{"compound": "Ni9PtFe2", "space_group": "P4/mmm, no. 123", "method": "LDA (VWN)", "mean density of states in a window of roughly ±0.4 eV centred on EF [states/eV per atom]": 1.142, "spin polarization near EF [%]": -43.72, "largest local spin magnetic moment μ_spin [μ_B]": 2.768}
{"compound": "VHf2TiO8", "space_group": "C222, no. 21", "system": "biaxially strained by +2% in the (100) plane", "method": "PBEsol", "mean density of states in a window of roughly ±0.4 eV centred on EF [states/eV per atom]": 0.285, "spin polarization near EF [%]": 90.97, "largest local spin magnetic moment μ_spin [μ_B]": 0.816, "E_strained − E_unstrained [meV/atom]": 5.966, "average in-plane normal stress (+ tensile, − compressive) [GPa]": 3.886}
{"compound": "FeCu2Al4", "space_group": "R-3m", "system": "R-3m order with 100% unlike pairs", "method": "rMS-RPBEl", "remark": "doubtful: the average over energy may be far from the value at the Fermi level itself, and can even change the other way", "mean density of states in a window of roughly ±0.4 eV centred on EF [states/eV per atom]": 0.353}
{"compound": "Pb2SnNb3O9", "space_group": "Cmmm", "system": "+2.25% shear strain between [100] and [001]", "method": "r²SCAN-L", "mean density of states in a window of roughly ±0.4 eV centred on EF [states/eV per atom]": 0.377}
{"compound": "Zn4Ir4MgLi3", "space_group": "Cm, no. 8", "method": "BLYP", "mean density of states in a window of roughly ±0.4 eV centred on EF [states/eV per atom]": 0.590}
{"compound": "InCoSr", "space_group": "Pnma, no. 62", "method": "LDA", "mean density of states in a window of roughly ±0.4 eV centred on EF [states/eV per atom]": 0.995}
{"compound": "AuPt6Cr", "space_group": "P4/mmm, no. 123", "system": "opposite spins on successive (001) layers", "method": "PBEsol", "mean density of states in a window of roughly ±0.4 eV centred on EF [states/eV per atom]": 1.075, "largest local spin magnetic moment μ_spin [μ_B]": 2.284}
{"compound": "SnGaMn", "space_group": "I4/mmm, no. 139", "system": "opposite spins on successive (100) layers", "method": "PBEsol", "mean density of states in a window of roughly ±0.4 eV centred on EF [states/eV per atom]": 0.661, "largest local spin magnetic moment μ_spin [μ_B]": 2.606, "energy relative to the FM-initialized state [meV per Mn atom]": 66.06}
{"compound": "Cd4Rh2Mn", "space_group": "P4/mmm, no. 123", "system": "cell parameters taken from MnRh2Ga4", "method": "PBEsol", "mean density of states in a window of roughly ±0.4 eV centred on EF [states/eV per atom]": 0.527, "isotropic shear modulus μ (Hill approximation) [GPa]": 55.11, "Young's modulus (Voigt–Reuss–Hill average) [GPa]": 155.9, "C11 [GPa]": 432.1, "C12 [GPa]": 184.1, "C13 [GPa]": 292.1}
{"compound": "NbTaHf2S8", "space_group": "P3m1, no. 156", "method": "r2SCAN", "mean density of states in a window of roughly ±0.4 eV centred on EF [states/eV per atom]": 0.338}
{"compound": "BaSrAg2PSb", "space_group": "Imm2", "system": "on the lattice of BaSrAg2AsSb", "method": "PBEsol", "mean density of states in a window of roughly ±0.4 eV centred on EF [states/eV per atom]": 0.161}
{"compound": "C10H12Cl2AgN4O2", "space_group": "P-1", "system": "at 3 GPa", "method": "HSE06+D3(BJ)", "remark": "doubtful: the average over energy may be far from the value at the Fermi level itself, and can even change the other way", "mean density of states in a window of roughly ±0.4 eV centred on EF [states/eV per atom]": 0.075}
{"compound": "Ni12Pt3Mn", "space_group": "P4/mmm, no. 123", "method": "HSE06", "mean density of states in a window of roughly ±0.4 eV centred on EF [states/eV per atom]": 0.391, "spin polarization near EF [%]": -45.50, "largest local spin magnetic moment μ_spin [μ_B]": 4.058}
{"compound": "Ta4TiHf3Si4", "space_group": "Amm2, no. 38", "system": "uniaxially strained by -3% along [010], zero transverse strain", "method": "TPSS", "mean density of states in a window of roughly ±0.4 eV centred on EF [states/eV per atom]": 0.486}
{"compound": "CaMgAg3AuIn2", "space_group": "R3m", "system": "R3m order with 50% unlike pairs", "method": "rMS-RPBEl", "mean density of states in a window of roughly ±0.4 eV centred on EF [states/eV per atom]": 0.309}
{"compound": "V2ZrO6", "space_group": "Cm, no. 8", "system": "magnetic ordering: UUD", "method": "PBEsol", "mean density of states in a window of roughly ±0.4 eV centred on EF [states/eV per atom]": 0.601, "spin polarization near EF [%]": 22.63, "largest local spin magnetic moment μ_spin [μ_B]": 1.071, "energy with respect to the calculation started from parallel spins [meV per V atom]": 74.06}
{"compound": "CuMgO2", "space_group": "Cmme, no. 67", "method": "WC", "mean density of states in a window of roughly ±0.4 eV centred on EF [states/eV per atom]": 0.280}
{"compound": "MnB4 (manganese tetraboride)", "space_group": "Immm, no. 71", "system": "parallel spins", "method": "HSE06", "mean density of states in a window of roughly ±0.4 eV centred on EF [states/eV per atom]": 0.059, "spin polarization near EF [%]": -16.96, "largest local spin magnetic moment μ_spin [μ_B]": 0.768}
{"compound": "Ca2RuO4", "space_group": "Cmce", "system": "at 8 GPa", "method": "BLYP", "mean density of states in a window of roughly ±0.4 eV centred on EF [states/eV per atom]": 0.374, "spin polarization near EF [%]": -11.26, "largest local spin magnetic moment μ_spin [μ_B]": 0.722, "experimental value": "Ca2RuO4 (Pbca): ordered moment 1.3 μB (for Ru, by neutron diffraction, on a powder)"}
{"compound": "HfMoTiO9", "space_group": "P4mm, no. 99", "method": "PBEsol", "mean density of states in a window of roughly ±0.4 eV centred on EF [states/eV per atom]": 0.624, "spin polarization near EF [%]": -71.04, "largest local spin magnetic moment μ_spin [μ_B]": 0.723}
{"compound": "Zn8Cd3", "space_group": "C2/m, no. 12", "system": "cell parameters taken from Au3Zn8", "method": "r2SCAN", "mean density of states in a window of roughly ±0.4 eV centred on EF [states/eV per atom]": 0.287}
{"compound": "PtF2 (platinum(II) fluoride)", "space_group": "Pa-3, no. 205", "method": "vdW-DF-cx", "mean density of states in a window of roughly ±0.4 eV centred on EF [states/eV per atom]": 0.661}
{"compound": "AuAgCo4Zr6", "space_group": "I4/mmm, no. 139", "system": "uniaxially strained by +1% along [001], zero transverse strain", "method": "r2SCAN", "mean density of states in a window of roughly ±0.4 eV centred on EF [states/eV per atom]": 1.108, "E_strained − E_unstrained [meV/atom]": 0.956, "applied uniaxial stress (σ > 0 for tension) [GPa]": 1.711}
{"compound": "GaRuFe", "space_group": "P1, no. 1", "method": "HSE06", "mean density of states in a window of roughly ±0.4 eV centred on EF [states/eV per atom]": 0.402, "spin polarization near EF [%]": -9.81, "largest local spin magnetic moment μ_spin [μ_B]": 3.212}
{"compound": "MnAg3Sc3Se8", "space_group": "R-3m, no. 166", "method": "PBEsol", "mean density of states in a window of roughly ±0.4 eV centred on EF [states/eV per atom]": 0.215, "spin polarization near EF [%]": 12.66, "largest local spin magnetic moment μ_spin [μ_B]": 3.058}
{"compound": "Hf3TiC2S2", "space_group": "P-3m1", "system": "+2.4% biaxial strain in the (0001) plane", "method": "OFR2", "remark": "doubtful: the average over energy may be far from the value at the Fermi level itself, and can even change the other way", "mean density of states in a window of roughly ±0.4 eV centred on EF [states/eV per atom]": 0.252}
{"compound": "In6AgCuNi4", "space_group": "P2/m, no. 10", "method": "MGGAC", "mean density of states in a window of roughly ±0.4 eV centred on EF [states/eV per atom]": 0.426}
{"compound": "Zn6GeO8", "space_group": "Fm-3m, no. 225", "system": "P = 6 GPa", "method": "PBEsol", "mean density of states in a window of roughly ±0.4 eV centred on EF [states/eV per atom]": 0.215}
{"compound": "Bi4SnCd3Cu4", "space_group": "P-43m, no. 215", "method": "LDA", "mean density of states in a window of roughly ±0.4 eV centred on EF [states/eV per atom]": 0.328}
{"compound": "PtPdFeMg", "space_group": "Pmma, no. 51", "system": "Pmma-ordered, unlike-pair fraction 100%", "method": "r2SCAN", "mean density of states in a window of roughly ±0.4 eV centred on EF [states/eV per atom]": 0.502, "spin polarization near EF [%]": -53.53, "largest local spin magnetic moment μ_spin [μ_B]": 3.353, "total energy with respect to the Pmmm-ordered phase [meV/atom]": -8.670}
{"compound": "Ni6Pd2Sn3Sb", "space_group": "Pmm2", "system": "+0.5% uniaxial strain along [001]", "method": "r²SCAN+rVV10", "mean density of states in a window of roughly ±0.4 eV centred on EF [states/eV per atom]": 0.612, "E_strained − E_unstrained [meV/atom]": 0.191, "applied uniaxial stress (σ > 0 for tension) [GPa]": 0.720}
{"compound": "In3Cd7O2", "space_group": "Cmmm, no. 65", "method": "r2SCAN", "mean density of states in a window of roughly ±0.4 eV centred on EF [states/eV per atom]": 0.271}